HfN (P63/mmc) was studied in DFT-PBE, where its atomic volume equals 12 Å³ per atom. Measurements on HfN (Fm-3m) find a volume of 11.53 Å³/atom (diffraction).